First-principles data

compound  symmetry  system  method  remark  result  expt.
ordered AlTe$_{0.5}$Se$_{0.25}$S$_{0.25}$  P3m1  neutral Al monovacancy (VAl) (site 1 of 4), 32-atom cell  PBE+D3(BJ)  doubtful  net spin magnetisation per cell 0.426 μB; maximum atom-resolved spin moment 0.092 μB  -
(001)-oriented TiN surface  -  8.5 Å film  DFT (PBEsol)  doubtful: it includes the strain energy of another functional's geometry  surface energy per unit area 1.6 J/m^2  -
1T-SnSSe  -  freestanding sheet, 4 layers  PET-MAD-S 1.6+D3(BJ) (machine-learned potential)  -  cleavage energy 0.3 J/m^2  -
Co$_{3}$FeAl$_{2}$  P-3m1  -  DFT (PBEsol)  -  formation energy per atom -0.4 eV atom⁻¹  -
ordered PtS$_{0.5}$Se$_{1.5}$  Pm  -  r²SCAN+D3(BJ)  doubtful: the average over energy may be far from the value at the Fermi level itself, and can even change the other way  average DOS within approximately ±0.4 eV of the Fermi level 0.153 states/eV per atom  -
AlScBr$_{6}$  R-3  -  DFT (PBE)  -  mean atomic volume 28 Å³ per atom  -
ordered Si$_{0.5}$Ge$_{0.375}$Sn$_{0.125}$  P1  -  r2SCAN meta-GGA  -  calculated widest DOS gap near the Fermi level E$_{F}$ 0.477 eV; calculated energy gap between occupied and unoccupied states 0.477 eV  -
(001)-oriented SnAg$_{2}$BaSe$_{4}$ surface  I222  4.3 Å film  HSE06@PBE  -  CBM depth below vacuum 3.8 eV  -
ScSb$_{3}$Se$_{2}$Te$_{4}$  -  neutral Te antisite on the Se site (TeSe) (3-fold site) in a sheet, 20-atom cell  HSE06 hybrid DFT  -  calculated widest DOS gap near the Fermi level E$_{F}$ 1.228 eV; calculated energy gap between occupied and unoccupied states 1.228 eV  -
ordered Nb$_{0.8}$Ta$_{0.2}$N  Amm2  -  DFT (PBE)  -  mean atomic volume 11 Å³ per atom  -
C40 VSi2  P6222  (0001) surface, 10.6 Å film  DFT (PBEsol)  -  surface energy per unit area 2.4 J/m^2  -
scotlandite (PbSO$_{3}$)  -  (010) surface plane, 5.4 Å film  r2SCAN meta-GGA  -  average nearest-neighbour interatomic distance 1.695 angstrom; film thickness measured between the outermost atomic centers 4.763 angstrom; minimum distance between any two atoms 1.478 angstrom  -
Se  Pm-3m  -  DFT (PBEsol)  -  average DOS within approximately ±0.4 eV of the Fermi level 0.510 states/eV per atom  -
PbSiN$_{2}$  P3m1  -  PBE+D3(BJ)  doubtful: the cell is unstable against strain in DFT  stiffness matrix element C11 260.7 GPa; stiffness matrix element C12 82.19 GPa; stiffness matrix element C13 4.32 GPa; stiffness matrix element C33 60.93 GPa; stiffness matrix element C44 -9.33 GPa  -
BaSrO2  P4/mmm  (110) surface, 8.2 Å film  WC  doubtful  calculated electronic band gap 2.4 eV  -
(11-20)-oriented ordered AlP$_{0.5}$As$_{0.25}$Sb$_{0.25}$ surface  R3m  8.1 Å film  HSE06 hybrid DFT  -  calculated electronic band gap 1.6 eV  -
Sr3Ca2O5  C2/m  (010) surface, 5.2 Å film  DFT-LDA  -  average nearest-neighbour interatomic distance 2.308 angstrom; film thickness measured between the outermost atomic centers 3.451 angstrom; minimum distance between any two atoms 2.201 angstrom  -
HfTiO4  C2/m  -  MACE-MPA-0 (machine-learned potential)  -  formation energy per atom -3.5 eV atom⁻¹  HfTiO4 (orthorhombic alpha-PbO2 type, disordered, Pbcn): formation enthalpy -2034 kJ/mol (powder, 298 K, oxide-melt solution calorimetry with tabulated oxide enthalpies)
Zn$_{2}$MgO$_{3}$  Pmm2  Y-for-Mg substitution (YMg), 1 in 8  DFT (PBEsol)  -  substitution energy E$_{sub}$ -0.9 eV  -
Y$_{2}$MgGe$_{2}$  P4/mbm  Lu-for-Y substitution (LuY), 1 in 12  DFT (PBE)  -  lattice constant a 7.267 angstrom; unit-cell edge length c 4.244 angstrom; mean dopant–neighbour distance over the 15 closest atoms 3.363 angstrom; relative change in volume per atom -0.457 %  -
W$_{2}$MoTe$_{6}$  -  freestanding sheet  HSE06 hybrid DFT  -  ionization potential (IP) 5.1 eV  -
TaTiSi$_{2}$  Immm  neutral Ta monovacancy (VTa), under +1% of biaxial strain in the (010) plane (on the ordered crystal's own axes), 32-atom cell  DFT (PBE)  -  mean outward displacement of first-shell atoms from the defect site -0.013 angstrom; largest displacement magnitude among host-lattice atoms 0.117 angstrom  -
(110)-oriented NbP surface  I4$_{1}$md  7.1 Å film  DFT (PBE)  -  average nearest-neighbour interatomic distance 2.467 angstrom; film thickness measured between the outermost atomic centers 6.030 angstrom; minimum distance between any two atoms 2.392 angstrom  -
GeTiO$_{3}$  R-3  -  GLLB-SC  -  conduction-band effective mass 1.76 mₑ  -